First-principles data

trigonal Cs2O (space group P-3m1) by optB86b-vdW => heat of formation -1.19 eV atom⁻¹ [lab value: Cs2O (hexagonal, R-3m): formation enthalpy -346 kJ/mol (298 K)]
triclinic ordered Hf0.75Zr0.25O2 (space group P-1) by r2SCAN+rVV10 => crystallographic density Dx 9.09 g/cm^3, decomposition energy (negative if stable) 0 meV/atom, E_coh per atom 7.92 eV atom⁻¹
trigonal W3Ni2CaBa6O18 (space group P-3m1) by r2SCAN => modulus of rigidity (G) 73 GPa, E-modulus 185 GPa
chalcopyrite FeAgSe2 (space group I-42d) by r2SCAN => bulk modulus K 57 GPa
hexagonal MoTlS2 (space group P63/mmc) by r2SCAN+rVV10 => modulus of rigidity (G) 20 GPa, E-modulus 54 GPa
monoclinic Sn6Ag3Cu3Pt4Sc10Sb4 (space group P2) by r2SCAN => crystallographic density Dx 7.63 g/cm^3, decomposition energy (negative if stable) 29 meV/atom, E_coh per atom 4.61 eV atom⁻¹, DOS at EF 0.06 per eV per atom
(011)-oriented orthorhombic Ir3Os5W5Ti3Li3Si8 surface (space group Amm2) by r2SCAN => surface energy γ 2.37 J m-2
orthorhombic AlRh2Nd2 (space group Fdd2) by r2SCAN => atomic volume 21.7 Å3/atom
NaTi2(PO4)3 (space group R-3c) by HSE06 => magnetic moment per atom 0.00 μ_B/atom
BeGeAs2 (space group P41212), (100) surface by r2SCAN => surface energy γ 0.64 J m-2
tetragonal InRbSe2 (space group I-42d) by r2SCAN => heat of formation -1.08 eV atom⁻¹
SrLaZnTaO6 (space group Pc), (100) surface by r2SCAN => surface energy γ 1.25 J m-2
trigonal In3Zn4Mg6Te14 (space group P-3m1) by r2SCAN+rVV10 => atomic volume 31.0 Å3/atom
monoclinic AuCa2As (space group P21/m) by r2SCAN => bulk modulus K 54 GPa
orthorhombic Sc2TeSe2 (space group Immm), elements: metals by r2SCAN+rVV10 (remark: another defect is cheaper) => minimum site-exchange energy of two unlike atoms 2.13 eV
orthorhombic MoHgO4 (space group Cmcm) by r2SCAN+U => atomic volume 17.0 Å3/atom [lab value: MoHgO4 (C2/c): volume 13.58 Å³/atom (diffraction)]